rhombohedral Li4Pu3AsS8 in R-3m by r2SCAN shifted to the HSE06 gap => refractive index perpendicular to the c axis at 589 nm 3.12, refractive index n in the crystallographic c direction at λ = 589 nm 2.61
orthorhombic lanthanum gallate by r2SCAN shifted to the HSE06 gap => n_a(589 nm) 2.09, n_b(589 nm) 2.09, refractive index n in the crystallographic c direction at λ = 589 nm 2.12
orthorhombic SrPbSiO4 in P2_12_12_1 by r2SCAN shifted to the HSE06 gap+SOC => n_a(589 nm) 2.01, n_b(589 nm) 1.99, refractive index n in the crystallographic c direction at λ = 589 nm 2.04
monoclinic Tl3TiCl6 in P2_1/c by r2SCAN+U+rVV10 shifted to the HSE06 gap => n(589 nm, E ⊥ ab) 2.07, n_a(589 nm) 2.08, n_b(589 nm) 2.11
orthorhombic K2MgCuH5 in Cmc2_1 by r2SCAN shifted to the HSE06 gap => n_a(589 nm) 2.05, n_b(589 nm) 1.86, refractive index n in the crystallographic c direction at λ = 589 nm 1.85
Ac2Te2S in Cmc21 by r2SCAN+rVV10 shifted to the HSE06 gap => n_a(589 nm) 2.87, n_b(589 nm) 2.81, refractive index n in the crystallographic c direction at λ = 589 nm 2.90
K2TlGa3F12 in R-3m by r2SCAN shifted to the HSE06 gap => refractive index perpendicular to the c axis at 589 nm 1.50, refractive index n in the crystallographic c direction at λ = 589 nm 1.52
C6H6MnO6S in Pnma by r2SCAN+rVV10 shifted to the HSE06 gap => n_a(589 nm) 1.59, n_b(589 nm) 2.06, refractive index n in the crystallographic c direction at λ = 589 nm 1.87
rhombohedral silver tantalate (AgTaO3) in R-3 by r2SCAN shifted to the HSE06 gap => refractive index perpendicular to the c axis at 589 nm 2.17, refractive index n in the crystallographic c direction at λ = 589 nm 2.13
RbBaMoF6 in P-31c by r2SCAN+U shifted to the HSE06 gap => refractive index perpendicular to the c axis at 589 nm 1.54, refractive index n in the crystallographic c direction at λ = 589 nm 1.51
K2TiF6 in P-3m1 by r2SCAN shifted to the HSE06 gap => refractive index perpendicular to the c axis at 589 nm 1.54, refractive index n in the crystallographic c direction at λ = 589 nm 1.52; vs measured: refractive index 1.476 (powder, at 589 nm, in the basal plane, grain immersion in white light), refractive index 1.456 (powder, at 589 nm, along c, grain immersion in white light)
trigonal cadmium iodide (CdI2) in P-3m1 by r2SCAN shifted to the HSE06 gap+SOC => refractive index perpendicular to the c axis at 589 nm 2.36, refractive index n in the crystallographic c direction at λ = 589 nm 2.33; vs measured: CdI2 (phase not stated): refractive index 2.7 (at 600 nm)
monoclinic Ag4BiF7 in C2/m by r2SCAN+rVV10 shifted to the HSE06 gap => refractive index (589 nm, 23° from c) 1.89, n_b(589 nm) 1.90, RI at 589 nm (vibration direction 14° from a) 1.97
rhombohedral RbKGa2H8 in R-3 by r2SCAN shifted to the HSE06 gap => refractive index perpendicular to the c axis at 589 nm 1.64, refractive index n in the crystallographic c direction at λ = 589 nm 1.63
trigonal Cs3SrCd2Br9 in P-3m1 by r2SCAN+rVV10 shifted to the HSE06 gap => refractive index perpendicular to the c axis at 589 nm 1.87, refractive index n in the crystallographic c direction at λ = 589 nm 1.86
monoclinic Lu5Re2O12 in C2/m by r2SCAN shifted to the HSE06 gap => refractive index (589 nm, 7° from c) 2.17, n (λ = 589 nm, E nearly ⊥ bc) 2.37, n_b(589 nm) 3.98
Na3TiV3O8 in C2/m by r2SCAN+U shifted to the HSE06 gap => refractive index n for 589 nm light polarised almost normal to the a–b plane 1.86, RI at 589 nm (vibration direction 9° from a) 2.09, n_b(589 nm) 2.32
trigonal BaTlBi in P3m1 by r2SCAN shifted to the HSE06 gap+SOC => refractive index perpendicular to the c axis at 589 nm 3.56, refractive index n in the crystallographic c direction at λ = 589 nm 3.55
rhombohedral GdPaO4 in R-3m by r2SCAN shifted to the HSE06 gap => refractive index perpendicular to the c axis at 589 nm 2.17, refractive index n in the crystallographic c direction at λ = 589 nm 2.23
C22H26CdN4O6 in C2 by r2SCAN+rVV10 shifted to the HSE06 gap => RI at 589 nm (vibration direction 4° from a) 1.65, n_b(589 nm) 1.73, refractive index n for 589 nm light polarised almost normal to the a–b plane 1.76
NaLa2RuO6 in P21/c by r2SCAN shifted to the HSE06 gap => refractive index (589 nm, 4° from c) 2.28, n_b(589 nm) 2.34, n (λ = 589 nm, E nearly ⊥ bc) 2.35
CsPb(CO3)F in P-6m2 by r2SCAN shifted to the HSE06 gap => refractive index perpendicular to the c axis at 589 nm 1.87, refractive index n in the crystallographic c direction at λ = 589 nm 1.74
rhombohedral Tl2HgThBr6 in R3 by r2SCAN+rVV10 shifted to the HSE06 gap => refractive index perpendicular to the c axis at 589 nm 2.01, refractive index n in the crystallographic c direction at λ = 589 nm 2.10
trigonal Ca2PbCl6 in P-31m by r2SCAN+rVV10 shifted to the HSE06 gap => refractive index perpendicular to the c axis at 589 nm 1.85, refractive index n in the crystallographic c direction at λ = 589 nm 1.82
triclinic copper niobate (CuNb2O6) in P-1 by r2SCAN shifted to the HSE06 gap => RI at 589 nm (vibration direction 22° from a) 2.01, refractive index (589 nm, 21° from c) 2.13, refractive index at 589 nm in a direction 34° from the b axis 2.30
monoclinic C6H5N3OS in P2_1 by r2SCAN+rVV10 shifted to the HSE06 gap => n_b(589 nm) 1.74, index of refraction for 589 nm light polarized perpendicular to the bc-plane 2.00, refractive index n in the crystallographic c direction at λ = 589 nm 2.36
Li3AgAt4 in I-42m by r2SCAN+rVV10 shifted to the HSE06 gap => refractive index perpendicular to the c axis at 589 nm 2.10, refractive index n in the crystallographic c direction at λ = 589 nm 2.09
trigonal CeGaSbO6 in P-31c by r2SCAN shifted to the HSE06 gap => refractive index perpendicular to the c axis at 589 nm 2.12, refractive index n in the crystallographic c direction at λ = 589 nm 2.15
monoclinic CuSO3 in C2/m by r2SCAN+rVV10 shifted to the HSE06 gap => refractive index (589 nm, 6° from c) 1.96, n (λ = 589 nm, E nearly ⊥ bc) 2.21, n_b(589 nm) 2.26
triclinic C13H9BrO in P-1 by r2SCAN+rVV10 shifted to the HSE06 gap => refractive index at 589 nm in a direction 4° from the b axis 1.61, RI at 589 nm (vibration direction 18° from a) 1.95, refractive index (589 nm, 27° from c) 2.13
monoclinic C10H18CaCl2N2O4 in P2_1/c by r2SCAN+rVV10 shifted to the HSE06 gap => refractive index (589 nm, 52° from c) 1.60, RI at 589 nm (vibration direction 34° from a) 1.64, n_b(589 nm) 1.67
rhombohedral RaTiF6 in R-3m by r2SCAN shifted to the HSE06 gap => refractive index perpendicular to the c axis at 589 nm 1.60, refractive index n in the crystallographic c direction at λ = 589 nm 1.62